At the LDA level, lanthanum manganese indium boride (LaMn2In2B) in P4/mmm, No. 123 (with the lattice vectors of LaRu2In2B) shows a density of states N(E) averaged over approximately E_F ± 0.2 eV of 0.948 states/eV per atom, an electron spin polarization in an energy window around E_F of 20.20 % and a maximum local spin moment of 2.195 μB.

According to BEEF-vdW, the Co-Cu-Ag-In compound Co3Cu2AgIn2 in R3m, No. 160 has a density of states N(E) averaged over approximately E_F ± 0.2 eV of 1.258 states/eV per atom, an electron spin polarization in an energy window around E_F of -63.49 % and a maximum local spin moment of 1.168 μB.

According to PBEsol, Rh3Cu2 in R-3m has a density of states N(E) averaged over approximately E_F ± 0.2 eV of 1.055 states/eV per atom, a Hill shear modulus of 113.2 GPa, an E_VRH of 292.7 GPa, a second-order elastic constant C11 of 427.4 GPa, a second-order elastic constant C12 of 151.5 GPa and a second-order elastic constant C13 of 140.8 GPa.

At the r²SCAN-L level, the La-Zn-Al compound LaZnAl in P63mc, No. 186 (remark: doubtful: the average over energy may be far from the value at the Fermi level itself, and can even change the other way) shows a density of states N(E) averaged over approximately E_F ± 0.2 eV of 0.167 states/eV per atom.

According to r2SCAN, the Co-Ni-Al compound CoNi3Al4 in Pmmm, No. 47 (+1% biaxial strain parallel to (100)) has a density of states N(E) averaged over approximately E_F ± 0.2 eV of 0.439 states/eV per atom, an energy relative to the unstrained structure of 1.445 meV/atom and a mean in-plane stress (negative in compression) of 2.472 GPa.

At the HSE12s level, the Hf-Co-Al compound Hf2CoAl4 in Cm, No. 8 (with the lattice vectors of Ti2CoAl4) shows a density of states N(E) averaged over approximately E_F ± 0.2 eV of 0.354 states/eV per atom.

At the r²SCAN+rVV10 level, MoP2 (molybdenum diphosphide) in Cmc21, No. 36 (pressurized to 6 GPa) shows a density of states N(E) averaged over approximately E_F ± 0.2 eV of 0.152 states/eV per atom.

According to HSE06, zinc tin oxide (Zn3SnO) in Pm-3m, No. 221 has a density of states N(E) averaged over approximately E_F ± 0.2 eV of 0.270 states/eV per atom.

According to r2SCAN, GeSbTe3 in P21/m (+1.5% shear strain between [010] and [100]) (remark: doubtful) has a density of states N(E) averaged over approximately E_F ± 0.2 eV of 0.531 states/eV per atom.

According to TM, uranium copper phosphide (UCu2P2) in P-3m1, No. 164 (+1.5% biaxial strain parallel to (10-10)) has a density of states N(E) averaged over approximately E_F ± 0.2 eV of 0.522 states/eV per atom, an electron spin polarization in an energy window around E_F of 98.12 % and a maximum local spin moment of 1.989 μB. Experimentally, unstrained UCu2P2 (P-3m1) has an ordered moment of 2 μB (for U).

At the r2SCAN level, the Pt-In compound Pt2In3 in P-3m1, No. 164 (under uniaxial strain of -1.5% in the [0001] direction) shows a density of states N(E) averaged over approximately E_F ± 0.2 eV of 0.222 states/eV per atom, an energy relative to the unstrained structure of 1.721 meV/atom and a uniaxial stress (+ tensile, − compressive) of -2.060 GPa.

According to vdW-DF3-opt1, the Ta-Mo compound Ta3Mo4 in R3m, No. 160 has a density of states N(E) averaged over approximately E_F ± 0.2 eV of 0.526 states/eV per atom.

According to PBEsol, Pb7Sn2 in P-31m (remark: doubtful) has a density of states N(E) averaged over approximately E_F ± 0.2 eV of 0.424 states/eV per atom.

At the PBEsol level, Zr2TiWN4 in C2/m (-1% biaxial strain in the (100) plane) shows a density of states N(E) averaged over approximately E_F ± 0.2 eV of 0.347 states/eV per atom, an energy relative to the unstrained structure of 3.025 meV/atom and a mean in-plane stress (negative in compression) of -4.438 GPa.

At the HLE17 level, the Cu-Al compound Cu2Al3 in I4/mmm, No. 139 shows a density of states N(E) averaged over approximately E_F ± 0.2 eV of 0.319 states/eV per atom.

At the PBEsol+SOC level, the Co-Mn-Pd-Ni compound Co3Mn2Pd2Ni in P-4m2, No. 115 shows a density of states N(E) averaged over approximately E_F ± 0.2 eV of 1.472 states/eV per atom, a maximum local spin moment of 3.129 μB and a magnitude of the largest atomic orbital magnetic moment of 0.088 μB.

According to r2SCAN, molybdenum ruthenium germanide (Mo5RuGe2) in P-4m2, No. 115 has a density of states N(E) averaged over approximately E_F ± 0.2 eV of 0.659 states/eV per atom.

At the r²SCAN+rVV10 level, TiNb3CN3 in P3m1 (-0.8% biaxial strain in the (0001) plane) shows a density of states N(E) averaged over approximately E_F ± 0.2 eV of 0.405 states/eV per atom.

At the HSE06 level, TiIr in P4/mmm (-2.4% uniaxial strain along [001], other dimensions held) shows a density of states N(E) averaged over approximately E_F ± 0.2 eV of 0.603 states/eV per atom, an average electron speed at the Fermi level of 5.606 10⁵ m/s and a uniaxial stress (+ tensile, − compressive) of -9.196 GPa.

According to PBEsol, the Nb-Ru compound Nb2Ru in P-3m1, No. 164 has a density of states N(E) averaged over approximately E_F ± 0.2 eV of 0.479 states/eV per atom.

According to LDA, the Co-Ni-Ag compound Co8NiAg in P3m1, No. 156 (+3% biaxial strain parallel to (11-20)) has a density of states N(E) averaged over approximately E_F ± 0.2 eV of 0.886 states/eV per atom, an electron spin polarization in an energy window around E_F of -61.15 % and a maximum local spin moment of 1.596 μB.

At the PBEsol level, chromium vanadium hafnium nitride (CrVHfN3) in P3m1, No. 156 shows a density of states N(E) averaged over approximately E_F ± 0.2 eV of 0.467 states/eV per atom, an electron spin polarization in an energy window around E_F of -0.65 %, a Hill shear modulus of 159.3 GPa, an E_VRH of 400.1 GPa, a second-order elastic constant C11 of 502.2 GPa and a second-order elastic constant C12 of 167.3 GPa.

At the optB86b-vdW level, the La-Ir-Sn compound LaIr2Sn2 in I4/mmm, No. 139 shows a density of states N(E) averaged over approximately E_F ± 0.2 eV of 0.449 states/eV per atom.

At the HSE06+D3(BJ) level, vanadium titanium molybdenum sulfide (VTiMoS6) in P3m1, No. 156 (with the lattice vectors of WTiMoS6) (remark: doubtful: the average over energy may be far from the value at the Fermi level itself, and can even change the other way) shows a density of states N(E) averaged over approximately E_F ± 0.2 eV of 0.093 states/eV per atom.